Crystal; Space group; System; Theory; Remark; Result; measured
Pb2Cd3SeTe4; I4mm; -; r2SCAN; -; ΔHf -0.44 eV per atom; -
monoclinic Au2AgPd4; C2; C2 site ordering; PET-OMat-S (machine-learned potential); -; volume per atom 16.3 Å³/atom; -
tetragonal Ga4Ni5Mn; P4/mmm; -; HSEsol; -; theoretical band-gap energy 0.00 eV; -
triclinic VNbHf4Se6Te6; P1; -; HSE06; -; net magnetization 0.12 μ_B/atom; -
double perovskite NbLa2LiO6; -; -; r2SCAN; -; "shortest La–X distance (X in the first shell) 2.387 Å; longest La bond length in the first coordination shell 2.824 Å"; -
monoclinic Ru2La3Ge3; C2/m; biaxial ε∥ = +1%, (010) plane; PET-OMAD-S (machine-learned potential); -; "strain energy Es 1.809 meV/atom; average in-plane stress (tensile positive) 1.277 GPa"; -
Pt2Ni3Al5; C2/m; +1.5% biaxial strain in the (001) plane; PET-OMAD-S (machine-learned potential); -; volume per atom 13.1 Å³/atom; -
YFe2Ge2; I4/mmm; +1.5% biaxial strain in the (001) plane; r2SCAN; doubtful: it relaxed to a cell whose proportions differ from the given one's by over 8%; volume per atom 17.1 Å³/atom; -
orthorhombic NiPt3Co2Fe6; Amm2; -; PBEsol; -; "a 3.548 Å; length of lattice vector b 5.247 Å; length of lattice vector c 15.66 Å; density 12.50 g/cm³; average nearest-neighbor distance 2.487 Å; shortest Fe–X distance (X in the first shell) 2.404 Å"; -
tetragonal HfTl2Br5I; I4mm; -; TASK; -; conduction-band effective mass 1.27 m_e; -
FeNiSe; P-3m1; -; r2SCAN+D3(BJ); -; "R at 589 nm 47.36 %; refractive index at 589 nm 2.968; extinction coefficient k at 589 nm 2.610; refractive index at 193 nm 1.914; extinction coefficient k at 193 nm 1.545"; -
rhombohedral Sc2MgTe4; R-3m; -; optB88-vdW; -; volume per atom 29.4 Å³/atom; -
trigonal Ir2Fe; P-3m1; collinear up-up-down state; HSE06; doubtful; energy referenced to the calculation started from parallel spins 3.530 meV per Fe atom; -
SC16 GaAs; -; -; rSCAN; -; volume per atom 21.2 Å³/atom; GaAs (F-43m): volume = 22.59 Å³/atom (diffraction)
Ti2C; P-3m1; -; HSE06; -; "electronic density of states near the Fermi level (within about 0.2 eV) 0.425 states/eV per atom; mean magnitude of the group velocity on the Fermi surface 3.959 10⁵ m/s"; -
rhombohedral Li4BaAs2; R-3m; with the lattice vectors of BaLi4Sb2; SCAN+rVV10; -; conduction-band effective mass 0.45 m_e; -